Computed values

formula, symmetry, functional, remark, magnetic moment per atom [Bohr magnetons per atom], observed
MnSn2 (manganese distannide), I4/mcm, MS2, in its own antiferromagnetic order, 0.00, -
GdCd4O(BO3)3, Cm, optB86b-vdW, -, 0.39, -
UB4, P4/mbm, DFT-PBEsol, -, 0.00, -
beta-sodium ferrite, -, optB86b-vdW, in its own antiferromagnetic order, 0.00, "NaFeO2 (R-3m): saturation moment per atom 1.25 μB (in a saturating field, pulsed-field magnetization to 25 T)"
beta-MnS, F-43m, PBE0, in its own antiferromagnetic order, 0.00, -
fcc palladium, -, BEEF-vdW, -, 0.39, -
Co2TiGa, Fm-3m, DFT-PBE, -, 0.25, saturation moment per atom 0.1875 μB
MnGeAs2 (manganese germanium diarsenide), I-42d, r2SCAN0, in its own antiferromagnetic order, 0.00, -
Mo5Ge3, P63/mcm, r2SCAN-L, -, 0.00, -
CoGa2O4, Imma, vdW-DF3-opt2, in its own antiferromagnetic order, 0.00, -
beta-triniobium octabromide, -, vdW-DF2, in its own antiferromagnetic order, 0.00, -
kagome Fe3Sn2, R-3m, DFT (LDA), -, 1.06, "net moment 1.18 μB/atom (roughly, at 5 K)"
Mo2N (dimolybdenum nitride), I41/amd, revPBE, -, 0.00, -
GdScO3 (gadolinium scandate), Pnma, PBE0, in its own antiferromagnetic order, 0.00, -
Sc2Co, I4/mcm, optB86b-vdW, -, 0.00, -
Zr5Ge3, P63/mcm, HSE06+D3, -, 0.00, -
AlB2-type MnB2, P6/mmm, MS2, in its own antiferromagnetic order, 0.00, saturation moment per atom 0.0633 μB (AlB2 type)
B2 HfCo, Pm-3m, rev-vdW-DF2, -, 0.00, -
Yb2Ti2O7 (ytterbium titanate), Fd-3m, rev-vdW-DF2, -, 0.18, -
α-VIr, -, r2SCAN+rVV10, -, 0.00, -
full-Heusler Ni2MnSn, -, HSEsol, -, 1.16, saturation moment per atom 0.995 μB (L2_1 Heusler)
ThMn12-type titanium beryllide, -, DFT-r2SCAN, -, 0.00, -
K2Mn(SO4)2·2H2O, P-1, vdW-DF2, in its own antiferromagnetic order, 0.00, -
CoCO3 (cobalt carbonate), R-3c, DFT-PBEsol, in its own antiferromagnetic order, 0.00, -